With DFT (LDA), we obtain for tantalum chromium titanium carbide (TaCrTiC) (P-3m1, trigonal) (at 15 GPa) a density of states within about 0.2 eV of the Fermi level of 0.971 states/eV per atom.
With DFT-PBE, we obtain for the Ni-Cu compound NiCu5 (P4/mmm, tetragonal) (+1% uniaxial strain along [100]) a volume of 11.7 Å³ per atom.
With PBE+D3(BJ), we obtain for ReMoS2Se2 (P-6m2, hexagonal) (+2.4% biaxial strain in the (0001) plane) a strain normal to the (0001) plane of -2.010 %.
With DFT-PBE, we obtain for L10 FePd (P4/mmm) a density of states within about 0.2 eV of the Fermi level of 0.625 states/eV per atom, a mean Fermi velocity of 4.915 10⁵ m/s, a spin polarisation near the Fermi level of -55.43 % and a largest spin moment on one atom of 3.029 μB. When it is measured, the ordered moment is 3.01 μB (for Fe, extrapolated from room temperature to 0 K, by neutron diffraction).
With DFT-PBEsol, we obtain for the Zr-Co compound ZrCo2 (Fd-3m, cubic) (+1.5% biaxial strain in the (001) plane) a volume of 13.4 Å³ per atom. Experimentally, unstrained ZrCo2 (Fd-3m) has a volume of 13.89 Å³/atom (diffraction).
Calculations on In3BAs4 (Pm) (+1.5% uniaxial strain along [010]) with DFT-PBE yield a calculated band gap of 0.00 eV.
Calculations on a sheet of ordered W0.5Mo0.5Te2 with DFT-PBE yield a mean distance to the nearest neighbour of 2.731 Å, a height between the outermost atoms of 3.618 Å, a lattice constant a of 3.548 Å, a lattice constant b of 6.145 Å and a mean distance from the Te site to its 3 nearest neighbours of 2.733 Å.
With DFT (r2SCAN), we obtain for BiCa6SbN2 (Fm-3m, cubic) a mean electron mass of 0.20 electron masses.
With revPBE+D3, we obtain for GaSBr (Pmmn) (-1.2% uniaxial strain along [010]) a volume of 23.2 Å³ per atom.
With PET-OMAD-S+D3(BJ) (machine-learned potential), we obtain for zirconium ruthenium nitride (ZrRuN2) (R-3m, rhombohedral) (-1% biaxial strain in the (0001) plane) (remark: without LO-TO splitting) a top optical phonon of 633 cm⁻¹.
Calculations on Pb2ZrTiO6 (Amm2) with MACE-MPA-0 (machine-learned potential) (remark: doubtful: it relaxed to a cell whose proportions differ from the given one's by over 8%) yield a volume of 14.9 Å³ per atom.
Calculations on ordered Si0.5Ge0.5O2 (I-4m2, tetragonal) with rigid-ion Morse (force field) yield a shear modulus (Hill average) of 106.8 GPa, a Young's modulus (Hill average) of 280.8 GPa, an elastic constant C11 of 399.8 GPa, an elastic constant C12 of 229.6 GPa, an elastic constant C13 of 201.5 GPa and an elastic constant C33 of 272.1 GPa.
Calculations on Bi6Te5Se (P3m1, trigonal) (-3% biaxial strain in the (0001) plane, other dimensions held) with PBE+D3(BJ) yield an energy relative to the unstrained cell of 19.84 meV/atom and a mean in-plane stress, positive in tension of -3.446 GPa.
Calculations on ordered Al0.25Ga0.75N (Pm-3m, cubic) with DFT-PBE yield a calculated smallest direct gap of 1.037 eV. In the lab, Al0.25Ga0.75N (alloy, P63mc) shows a band gap of 3.95 eV (film, 106 nm, 300 K, spectroscopic ellipsometry).
Calculations on iridium nickel germanide (IrNiGe2) (Pmn21, orthorhombic) (+1% biaxial strain in the (001) plane) with PET-OMat-S (machine-learned potential) yield an energy relative to the unstrained cell of 2.148 meV/atom and a mean in-plane stress, positive in tension of 2.261 GPa.
With DFT (LDA), we obtain for In3GaAs2Sb2 (Cm) (-1.2% biaxial strain in the (010) plane) a calculated band gap of 0.00 eV.